{"compound": "half-Heusler TiNiSn", "space_group": "F-43m", "method": "PW91", "average volume per atom [Å^3/atom]": 17.5, "observed": "volume = 17.44 Å³/atom (diffraction)"}
{"compound": "antimony monoiodide", "space_group": "P6₃/mmc", "method": "PBE", "average DOS within approximately ±0.2 eV of the Fermi level [states/eV per atom]": 0.597}